* NaMnF4 (space group C2/c, monoclinic): r²SCAN+U volume 12 Å³ per atom [experiment: NaMnF4 (P21/c): volume 12.78 Å³/atom (diffraction)]